First-principles data

Measurements on Mg3As2 (Pn-3m) find a volume of 22.70 Å³/atom (diffraction). Within MACE-MPA-0+D3(BJ) (machine-learned potential), Mg3As2 (Pn-3m) is found to have a volume per atom of 23.4 Å3/atom. Sn2CuAu3Sb2 (P2, no. 3) (2 + 2 superlattice) was studied in PBE, where its volume per atom equals 23.1 Å3/atom. Within PW91, MoWSi2C4 (P3m1) (1 + 1 superlattice) is found to have a volume per atom of 11.8 Å3/atom. Within r2SCAN+rVV10, AuInB2C2 (P-3m1, no. 164) (remark: doubtful: it relaxed to a cell whose proportions differ from the given one's by over 8%) is found to have a volume per atom of 11.4 Å3/atom. Within PBEsol, ZnCdC2O6 (R32) (2 + 2 superlattice) is found to have a volume per atom of 10.4 Å3/atom. Nb6InMg (P-4m2, no. 115) (2 + 2 superlattice) was studied in PET-MAD-S 1.6 (machine-learned potential), where its volume per atom equals 18.7 Å3/atom. ordered Sn0.75Si0.125Ge0.125 (P-4m2, no. 115) (1 + 1 superlattice) was studied in GFN1-xTB (tight binding), where its volume per atom equals 30.8 Å3/atom. When InAgTe2 (I-42d) is measured, the volume is 33.02 Å³/atom (diffraction). Within r²SCAN, chalcopyrite InAgTe2 is found to have a volume per atom of 34.1 Å3/atom. V2WTiO8 (P2, no. 3) (2 + 2 superlattice) was studied in r²SCAN, where its volume per atom equals 10.5 Å3/atom. Cd3STeSe (Pmm2, no. 25) (2 + 2 superlattice) was studied in PBEsol, where its volume per atom equals 28.9 Å3/atom. Within optB88-vdW, Bi2AuAgBa2 (P-6m2, no. 187) (1 + 1 superlattice) is found to have a volume per atom of 33.2 Å3/atom. Within PBEsol, Hg2SiGeN4 (P3m1, no. 156) (2 + 2 superlattice) is found to have a volume per atom of 13.0 Å3/atom.